CuFeS2 (copper iron disulfide) (space group I-42d, tetragonal) by vdW-DF2 => a-axis lattice constant 5.426 angstrom, unit-cell parameter c 10.689 angstrom [experimental value: a = 5.25 Å (chalcopyrite)]
tetragonal calcium tungsten oxide by DFT-LDA => static k value 12.1 [experimental value: static permittivity 10 (ceramic, microwave frequency)]
Ba3GeS5 (space group Pnma, orthorhombic) by revPBE => E_form -1.56 eV atom⁻¹
Sr2Co2O5 (space group Ima2) by r2SCAN0 => spin moment of cobalt 3.02 Bohr magnetons, spin moment of oxygen 0.28 Bohr magnetons [experimental value: ordered moment 3.12 μB (for Co, give or take 0.13, the larger of two, on the octahedral site, at 10 K, by neutron diffraction, on a powder)]
yellow-phase cesium tin triiodide (space group Pnma, orthorhombic) by GGA-PBE => a-axis lattice constant 10.871 angstrom, length of lattice vector b 4.819 angstrom, unit-cell parameter c 18.066 angstrom [experimental value: a = 10.35, b = 4.763, c = 17.684 Å (300 K, X-ray diffraction, on the paper's own axes)]
full-Heusler SnHfNi2 (space group Fm-3m, cubic) by LAK => cell volume per atom 15.7 A^3/atom [experimental value: volume 15.19 Å³/atom (diffraction)]
cubic Laves phase Al2Ca by AM05 => elastic constant C33 122 GPa, elastic constant C44 45.0 GPa, elastic constant C66 45.0 GPa
demicheleite-(Cl) (bismuth sulfide chloride) (space group Pnma, orthorhombic), geometry: r2SCAN-rVV10 by HSE => calculated VBM–CBM gap 2.57 eV [experimental value: band gap 1.89 eV (SbSI type)]
rock-salt europium(II) telluride (space group Fm-3m, cubic) by revPBE+D3 => elastic constant C33 113 GPa, elastic constant C44 14.9 GPa, elastic constant C66 14.9 GPa [experimental value: C44 16.3 GPa (single crystal, 77.6 K, ultrasonic velocities)]
RuO2 (ruthenium oxide) (space group Pa-3, cubic) by PBE+D3 => net magnetization 0.00 μB per atom
Sc2CdS4 (space group Fd-3m, cubic) by r2SCAN+D3 => a-axis lattice constant 10.721 angstrom [experimental value: a = 10.733 Å (spinel)]
AgY (space group Pm-3m, cubic) by PET-MAD (a learned potential that was trained on r2SCAN), at its own relaxed structure and not DFT's => E_form -0.33 eV atom⁻¹ [experimental value: formation enthalpy -53.6 kJ/mol]
Mn4Be3Si3O12S (space group P-43n, cubic) by revPBE => elastic constant C33 153 GPa, elastic constant C44 51.7 GPa, elastic constant C66 51.7 GPa
chalcopyrite cadmium germanium diarsenide (space group I-42d, tetragonal), geometry: r2SCAN-rVV10 by G0W0@r2SCAN, plus r2SCAN's shift by spin-orbit coupling => calculated VBM–CBM gap 0.37 eV [experimental value: band gap 0.53 eV]
Ba2ZnWO6 (space group Fm-3m) by r2SCAN0 => clamped-ion dielectric permittivity ε(∞) 4.13
Au2Zr (space group I4/mmm, tetragonal) by HSE => E_form -0.62 eV atom⁻¹